Computed values

1. Sc₂RuGa (No. 123), P = 1.5 GPa: SCAN average DOS within approximately ±0.2 eV of the Fermi level 0.387 states/eV per atom, avg. Fermi velocity vF 5.434 10⁵ m/s
2. ZrCuAl₂ (No. 63): PBEsol average DOS within approximately ±0.2 eV of the Fermi level 0.716 states/eV per atom, G_Hill 56.09 GPa, polycrystalline Young's modulus (Hill) 146.2 GPa, ν_VRH 0.303, longitudinal sound velocity vl (polycrystalline) 6.051 km s⁻¹, polycrystalline transverse sound velocity 3.217 km s⁻¹
3. BaCuAlSi₂ (No. 119), [001] axis strained uniaxially by +1.6%: PBEsol average DOS within approximately ±0.2 eV of the Fermi level 0.267 states/eV per atom, E(ε) − E(0) 1.607 meV per atom, uniaxial stress (tension positive) 1.514 GPa
4. AuZn₂Al (No. 119), lattice fixed to that of CuZn₂Al: PBEsol average DOS within approximately ±0.2 eV of the Fermi level 0.334 states/eV per atom, avg. Fermi velocity vF 9.376 10⁵ m/s, orientationally averaged unscreened plasma frequency 8.513 eV, basal-plane Drude plasma energy ħω_p 8.563 eV, ωp ∥ c 8.411 eV, direction-averaged resistivity scaling figure of merit (ρ0λ) 7.689 10⁻¹⁶ Ω m²
5. ordered MoS₁.₅Te₀.₅ (No. 156): BEEF-vdW average DOS within approximately ±0.2 eV of the Fermi level 0.334 states/eV per atom
6. Mg₃Hf₂Ru (No. 123): PBEsol average DOS within approximately ±0.2 eV of the Fermi level 0.883 states/eV per atom, orientationally averaged unscreened plasma frequency 4.065 eV, basal-plane Drude plasma energy ħω_p 4.593 eV, ωp ∥ c 2.715 eV, direction-averaged resistivity scaling figure of merit (ρ0λ) 11.31 10⁻¹⁶ Ω m², basal-plane ρλ 8.999 10⁻¹⁶ Ω m²
7. RhNi₂AgAl₄ (No. 123): PBEsol average DOS within approximately ±0.2 eV of the Fermi level 0.443 states/eV per atom, G_Hill 48.09 GPa, polycrystalline Young's modulus (Hill) 131.2 GPa, C11 260.3 GPa, C12 79.59 GPa, C13 150.8 GPa
8. Al (Fm-3m): r2SCAN+SOC average DOS within approximately ±0.2 eV of the Fermi level 0.353 states/eV per atom, avg. Fermi velocity vF 15.32 10⁵ m/s, orientationally averaged unscreened plasma frequency 12.36 eV, direction-averaged resistivity scaling figure of merit (ρ0λ) 5.311 10⁻¹⁶ Ω m² [measured: plasma energy 14.98 eV, product of resistivity and mean free path 7.6 10⁻¹⁶ Ω m² (single crystal, by Fuchs' model, residual resistivity against thickness)]